Calculated properties

MACE-MPA-0 (machine-learned potential) run on ZrLiAg intermetallic (P4/nmm) (remark: without LO-TO splitting) finished: highest-frequency Γ mode without LO–TO splitting = 326 cm⁻¹
r²SCAN+D3(BJ)-ATM run on BaSn3O4 (P-62c) finished: formation enthalpy = -1.89 eV atom⁻¹
r²SCAN+D4 run on rubidium thallium indium oxide (Rb₂TlInO₄) (P2/m) finished: ε∞ (isotropic average) = 4.198, static refractive index n(0) averaged over directions = 2.049
r²SCAN run on lanthanum yttrium oxide (R3̄) finished: ρ = 5.708 g/cm³, average distance from each atom to its closest neighbor = 2.280 Å, lattice parameter along the a axis = 5.987 Å, length of lattice vector c = 15.51 Å, average nearest-neighbor distance around Y (CN = 6) = 2.298 Å
B3LYP run on MoVTe4 (P-6m2), -4.5% uniaxial strain along [1-100], other dimensions held finished: total magnetic moment per atom = 0.17 μB/atom
SOGGA run on AgCuC2 (C2/m), on the lattice of AgCuO2 finished: DOS near EF (about ±0.2 eV) = 0.241 states/eV per atom, Fermi velocity averaged over the Fermi surface = 3.452 10⁵ m/s, Drude plasma energy ħω_p averaged over directions = 2.881 eV, direction-averaged resistivity scaling figure of merit (ρ0λ) = 25.98 10⁻¹⁶ Ω m²
GGA-PBEsol run on Nb₈Ag intermetallic (I4/mmm), -1% biaxial strain in the (001) plane finished: DOS near EF (about ±0.2 eV) = 0.946 states/eV per atom, E_strain = 2.785 meV/atom, mean in-plane stress σ∥ (positive = tensile) = -2.626 GPa
GGA-PBEsol run on calcium zirconium phosphide (CaZrP) (P4/nmm) finished: formation enthalpy = -1.00 eV atom⁻¹
r²SCAN run on potassium lanthanum thallium iodide (K₂LaTlI₆) (R3) finished: hole conductivity effective mass (directional harmonic mean) = 1.799 m₀
PET-OMat-S (machine-learned potential) run on Ba3FeBi2O9 (P-3m1), at 1.5 GPa (remark: without LO-TO splitting) finished: highest-frequency Γ mode without LO–TO splitting = 616 cm⁻¹
GGA-PBEsol run on Mo₄Al intermetallic (I4/m) (remark: without LO-TO splitting) finished: highest-frequency Γ mode without LO–TO splitting = 324 cm⁻¹
PBEsol+D3 run on ordered Sn₀.₂₅Ge₀.₇₅ (R3m), -0.5% biaxial strain in the (0001) plane finished: DOS near EF (about ±0.2 eV) = 0.063 states/eV per atom
HSE run on CuSrAsF (P4/nmm), +1.12% shear strain between [100] and [001] finished: computed bandgap energy = 0.00 eV
GGA-PBEsol run on barium silver sulfide (BaAg₂S₂) (I4/mmm) finished: shear modulus (VRH average) = 25.34 GPa, Hill-averaged Young's modulus = 67.33 GPa, elastic constant C11 = 112.4 GPa, elastic constant C12 = 41.45 GPa, elastic constant C13 = 45.02 GPa
HSE06+D3 run on C2HgN2S2 (C2/m), at 1 GPa finished: mean atomic volume = 19.2 Å3/atom; vs experiment: C2HgN2S2 (C2/m) at ambient pressure: volume 20.12 Å³/atom (diffraction)
r²SCAN+D3(BJ) run on rock-salt calcium oxide, +0.8% uniaxial strain along [110] finished: mean atomic volume = 13.7 Å3/atom; vs experiment: unstrained CaO (Fm-3m): volume 13.95 Å³/atom (298 K, diffraction)
r²SCAN run on ordered GaP₀.₈Sb₀.₂ (I4̄m2) finished: hole conductivity effective mass (directional harmonic mean) = 0.208 m₀
GGA-PBEsol run on Cu₄Bi intermetallic (I4/m) finished: DOS near EF (about ±0.2 eV) = 0.310 states/eV per atom, elastic constant C11 = 138.3 GPa, elastic constant C12 = 74.77 GPa, elastic constant C13 = 108.1 GPa, elastic constant C33 = 118.1 GPa, elastic constant C44 = 32.47 GPa
WC run on lithium aluminum bismuth oxide (LiAl₂BiO₆) (R3) finished: formation enthalpy = -2.11 eV atom⁻¹
vdW-DF2 run on barium disulfide (I4/mcm), +1.5% biaxial strain in the (001) plane, other dimensions held finished: E_strain = 3.882 meV/atom, mean in-plane stress σ∥ (positive = tensile) = 1.458 GPa
r²SCAN0 run on stannite-type CdCu₂GeTe₄, at 1 GPa (remark: doubtful) finished: computed smallest direct gap = 1.504 eV
DFT-LDA run on calcium silver telluride (CaAg₂Te₂) (P3̄m1), on the lattice of SrAg2Te2 finished: computed bandgap energy = 0.59 eV
LAK run on AlB₂N₃ (Imm2), +1% biaxial strain in the (010) plane finished: mean atomic volume = 7.5 Å3/atom
r²SCAN run on TaPt₅ intermetallic (Cmmm), at 2 GPa finished: mean atomic volume = 15.4 Å3/atom
r²SCAN run on LiHF2 (R-3m) finished: mean atomic volume = 8.3 Å3/atom
AM05 run on PbCdAg₂S₂Se₂ (Fmm2) finished: DOS near EF (about ±0.2 eV) = 0.292 states/eV per atom
PET-MAD-S 1.6 (machine-learned potential) run on Ga4SiGe3P4 (Cm) finished: lowest zone-centre optic mode frequency (negative when imaginary) = 65.92 cm⁻¹
HSE run on LaPdBi₂ intermetallic (P4/nmm) finished: mean atomic volume = 27.3 Å3/atom
HSE06+D3(BJ) run on Zr₂SSeTe₂ (P3m1) finished: DOS near EF (about ±0.2 eV) = 0.181 states/eV per atom
PET-OMAD-S (machine-learned potential) run on VAl5 (P6322) finished: bulk modulus B0 = 119 GPa
MACE-MPA-0 (machine-learned potential) run on ordered GeS₀.₂Se₀.₈ (I4/mmm) finished: bulk modulus B0 = 62 GPa
r²SCAN run on Ta₂NbWRu₂ intermetallic (Cmmm) finished: λe-ph = 0.501, average distance an electron travels between collisions at 300 K = 7.494 nm